First-principles data

According to PW91, Hf substituting for Nb (next to 3 C and 3 N) in Nb3CN2 [P-6m2] (1 in 12) (remark: doubtful: it includes the strain energy of another functional's geometry) has a substitution energy of 0.1 eV.

At the MACE-MPA-0 (machine-learned potential) level, Mg2Cd3ZnO6 [C2/m] shows an energy of formation of -1.7 eV/atom.

According to GGA-PBE, a (001) slab of CrB-type SrSi (slab thickness = 10.1 Å) has a surface energy of 0.6 J/m2.

According to GGA-PBEsol, SrPdPt4 [P-6m2, #187] has a volume of 18 Å³/atom.

According to DFT-LDA, the (110) surface of MoB [I41/amd] (6.5 Å film) has a work function of 5.0 eV.

At the PBE+rVV10L level, a nanosheet of AlCl3 [C2/m, #12] (1-layer slab) shows an electron affinity of 2.3 eV.

According to PBE+D3(BJ), Ti substituting for Bi in tetragonal BiOI [P4/nmm] (1 in 8) has a lattice constant a of 3.960 Å, a lattice constant c of 9.104 Å, a mean distance from the doped site to its 4 nearest neighbours of 2.022 Å and a change in volume per atom of -2.208 %.

At the GGA-PBE level, a (100) slab of Sr2MoRuO6 [I4/m, #87] (slab thickness = 5.6 Å) shows a surface energy of 0.8 J/m2.

According to GGA-PBEsol, Hf4TlSn2 [Cmmm, #65] has a density of states within about 0.4 eV of the Fermi level of 0.539 states/eV per atom and an energy of mixing from Hf4Tl3 and Hf4Sn3 in the P6/mmm structure of -7.096 meV/atom.

At the GGA-PBEsol level, the neutral O vacancy (VO) in HfOS [P213, #198] (24-atom simulation cell, with respect to the elemental phases) (remark: doubtful) shows a defect formation energy of 6.1 eV.

According to r2SCAN meta-GGA, a (100) slab of Hf3Ge2 [P4/mbm, #127] (slab thickness = 7.2 Å) (remark: doubtful: it includes the strain energy of another functional's geometry) has a surface energy of 2.3 J/m2.

At the r2SCAN meta-GGA level, a (101) slab of sellaite (MgF2) (slab thickness = 5.2 Å) shows an electron affinity of 1.9 eV.

According to GGA-PBEsol, a (11-20) slab of NbC [P63/mmc, #194] (slab thickness = 4.7 Å) has a mean distance to the nearest neighbour of 2.126 Å, a distance between the film's outermost nuclei of 3.112 Å and a shortest distance between two atoms of 2.095 Å.

At the MACE-MPA-0 (machine-learned potential) level, Cd substituting for In in zinc-blende InSb [F-43m] (1 in 16) shows a substitution energy of 0.1 eV.

At the revPBE level, Ta2O5 [Pmmn, #59] shows an energy of formation of -2.8 eV/atom. Experimentally, Ta2O5 (β) has a formation enthalpy of -489 kcal/mol (powder, 298.15 K, combustion bomb calorimetry).

At the GGA-PBE level, A15 V3Al shows a lattice constant a of 4.817 Å. In the lab, V3Al (Pm-3n) shows a = 4.83 Å (X-ray powder diffraction).

At the revPBE level, Cs2MnHF5 [I4mm] (remark: doubtful) shows a hole mass (harmonic mean over directions) of 7.444 m_e.

At the PBE+D3(BJ) level, a sheet of MoSeTe [R3m] (3 layers) (remark: doubtful) shows an electron affinity of 3.4 eV.

According to GGA-PBE, a (0001) slab of ilmenite-type LiTaO3 (slab thickness = 19.3 Å) has a calculated band gap of 4.5 eV. Measurements on bulk LiTaO3 (R3c) find a band gap of 4.7 eV.

At the SevenNet-0 (machine-learned potential) level, KLi4TaO5 [P-1] shows an energy of formation of -2.3 eV/atom.

At the rev-vdW-DF2 level, a nanosheet of Ge2SbBiS5 [P3m1, #156] (2-layer stack) (remark: doubtful) shows an ionization energy of 5.8 eV.

According to GGA-PBE, a neutral In vacancy (site 2 of 3) in In3GaO6 [R3] (40-atom cell) has a net spin moment of the cell of 3 μB and a largest spin moment on one atom of 0.468 μB.

At the PET-OMAD-S (machine-learned potential) level, Au5As [R32, #155] shows a volume of 17 Å³/atom.

According to GGA-PBE, a (100) slab of D022 NbPd3 (slab thickness = 5.9 Å) has a density of states within about 0.2 eV of the Fermi level of 0.971 states/eV per atom.